{"compound": "2H-CuScO2", "method": "DFT-r2SCAN", "remark": "doubtful: two programs disagree under PBEsol", "Tr(κL)/3 at 300 K [W/m·K]": 25.37, "lattice thermal conductivity perpendicular to the c axis at 300 K [W/m·K]": 22.39, "c-axis κ_lat at 300 K [W/m·K]": 31.33, "mean κ_lat of the monoisotopic crystal at T = 300 K [W/m·K]": 26.09}
{"compound": "ordered Sn0.75Si0.25", "space_group": "P-4m2", "method": "PET-MAD-S 1.6 (machine-learned potential)", "remark": "metallic, and in good metals electrons carry most of the heat; the lattice part leaves out scattering by electrons, so may be too high", "Tr(κL)/3 at 300 K [W/m·K]": 17.09, "lattice thermal conductivity perpendicular to the c axis at 300 K [W/m·K]": 18.30, "c-axis κ_lat at 300 K [W/m·K]": 14.67, "mean κ_lat of the monoisotopic crystal at T = 300 K [W/m·K]": 18.16}
{"compound": "ordered Al0.5Ga0.5N", "space_group": "P4/mmm", "method": "PET-OMAD-S (machine-learned potential)", "Tr(κL)/3 at 300 K [W/m·K]": 22.81, "lattice thermal conductivity perpendicular to the c axis at 300 K [W/m·K]": 25.02, "c-axis κ_lat at 300 K [W/m·K]": 18.41, "mean κ_lat of the monoisotopic crystal at T = 300 K [W/m·K]": 22.98}
{"compound": "CdZn5Se6", "space_group": "P31m", "method": "DFT-r2SCAN", "Tr(κL)/3 at 300 K [W/m·K]": 8.677, "lattice thermal conductivity perpendicular to the c axis at 300 K [W/m·K]": 8.471, "c-axis κ_lat at 300 K [W/m·K]": 9.090, "mean κ_lat of the monoisotopic crystal at T = 300 K [W/m·K]": 8.938, "experimental value": "CdZn5Se6 (alloy, F-43m): thermal conductivity 3.946 W/(m K) (295 K, photopyroelectric diffusivity and effusivity)"}